We ran HSE06 on cubic AlSc3N4 in Pm-3m, #221 (at 2 GPa) and found that its volume is 10.6 Å³ per atom. When tetragonal AlIn3P4 in I-42m, #121 (-0.8% biaxial strain in the (100) plane) is calculated with PET-OMAD-S (machine-learned potential), the total energy per atom referenced to zero strain is 0.868 meV atom⁻¹ and the average in-plane normal stress (+ tensile, − compressive) is -0.728 GPa. We ran PBEsol on hexagonal InKSi in P-6m2, #187 and found that its elastic constant C44 is 9.22 GPa, its Poisson's ratio ν_H in the Hill approximation is 0.231, its longitudinal sound velocity v_l (polycrystalline) is 4.069 km s⁻¹, its polycrystalline transverse sound velocity is 2.405 km s⁻¹ and its elastic Debye temperature θ_D is 253.2 K. We ran PET-OMAD-S (machine-learned potential) on monoclinic ZrMg2O4 in C2/m, #12 (remark: without LO-TO splitting) and found that its highest phonon wavenumber at q = 0 (without LO–TO splitting) is 698 cm⁻¹. When tetragonal MgHf in P4/nmm, #129 is calculated with optPBE-vdW, the density of states within about 0.2 eV of the Fermi energy is 0.542 states/eV per atom and the Fermi velocity averaged over the Fermi surface is 4.172 10⁵ m/s. We ran r2SCAN on anatase TiO2 in I41/amd (+1.5% uniaxial strain along [110]) and found that its total energy per atom referenced to zero strain is 1.338 meV atom⁻¹ and its axial stress under uniaxial loading (tensile positive) is 2.725 GPa. When cubic Cu2Mo in Fd-3m, #227 is calculated with HSEsol+SOC, the calculated band gap is 0.00 eV. When rhombohedral YNaSSe in R3m, #160 is calculated with PBEsol, the n_avg (long-wavelength limit, mean over directions) is 2.417 and the linear birefringence (e-ray index minus o-ray index) is -0.345. Experimentally, unstrained PdSe2 (Pbca) has a band gap of 0.4 eV (powder, resistivity). We ran LDA on monoclinic palladium diselenide in P21/c, #14 (+1% biaxial strain in the (001) plane) and found that its calculated band gap is 0.00 eV. We ran BEEF-vdW on trigonal Ti2S2SeTe in P3m1, #156 (remark: without LO-TO splitting) and found that its highest phonon wavenumber at q = 0 (without LO–TO splitting) is 349 cm⁻¹. When tetragonal Al2ZnCoY in I4mm, #107 is calculated with HSE06, the bulk modulus is 94 GPa. When hexagonal SrHSI in P63mc, #186 (on the lattice of SrHSBr) is calculated with PET-OMat-S (machine-learned potential), the lowest zone-centre optic mode frequency (negative when imaginary) is 22.41 cm⁻¹. We ran SCAN on 2H-CuAlO2 in P63/mmc and found that its effective mass of electrons is 0.71 m_e. When tetragonal Cu2LiY3 in P4/mmm, #123 is calculated with PBEsol, the in-plane ρλ product is 12.18 10⁻¹⁶ Ω m², the product of resistivity and electron mean free path along the c direction is 19.18 10⁻¹⁶ Ω m², the Poisson's ratio ν_H in the Hill approximation is 0.259, the longitudinal sound velocity v_l (polycrystalline) is 4.170 km s⁻¹, the polycrystalline transverse sound velocity is 2.377 km s⁻¹ and the elastic Debye temperature θ_D is 282.5 K. We ran r2SCAN on tetragonal TaTlK2Se4 in I-42m, #121 (-2.4% biaxial strain in the (001) plane) and found that its a-axis length is 7.845 Å, its unit-cell parameter c is 8.026 Å, its density is 5.240 g/cc, its average nearest-neighbour interatomic distance is 2.715 Å, its minimum distance from Se to its nearest neighbors is 2.405 Å and its maximum first-shell bond length around selenium is 2.405 Å. We ran PBEsol on tetragonal Al4P3As in P-4m2, #115 (+2% biaxial strain in the (001) plane, other dimensions held) (remark: without LO-TO splitting) and found that its highest phonon wavenumber at q = 0 (without LO–TO splitting) is 437 cm⁻¹. We ran r2SCAN+D3(BJ)-ATM on monoclinic WScMg2O6 in C2/m, #12 and found that its heat of formation is -2.82 eV per atom. When monoclinic ZrLi2Ag2O4 in C2/m, #12 is calculated with PBEsol, the hole effective mass m_h* harmonically averaged over directions is 1.173 m_e and the maximum phonon frequency at Γ (simulation cell) is 588.3 cm⁻¹. When hexagonal PdZrGe in P63mc, #186 is calculated with MVS, the calculated band gap is 0.00 eV. When trigonal TiN2O6F2 in P-3, #147 is calculated with MS1 (remark: doubtful), the effective mass of electrons is 5.92 m_e. When GaN (P63mc) is measured, the shear modulus is 118 GPa, the Young's modulus is 308 GPa (single crystal) and the Poisson's ratio is 0.255 (isotropic average of measured elastic constants). When rocksalt gallium nitride is calculated with PET-OMAD-S (machine-learned potential), the modulus of rigidity (Hill average) is 154.5 GPa, the Hill-averaged Young's modulus is 383.4 GPa, the elastic constant C11 is 366.1 GPa, the elastic constant C12 is 186.8 GPa, the elastic constant C44 is 222.4 GPa and the Poisson's ratio ν_H in the Hill approximation is 0.241. When monoclinic IrCoCu2S4 in Pm, #6 is calculated with LDA+U (remark: doubtful), the hole effective mass m_h* harmonically averaged over directions is 1.160 m_e. We ran PET-MAD-S 1.6 (machine-learned potential) on monoclinic Sr2Li3NaTe4 in Cm, #8 and found that its heat of formation is -1.53 eV per atom. When rhombohedral Ga3InP3As in R3m, #160 is calculated with r2SCAN, the calculated band gap is 0.77 eV.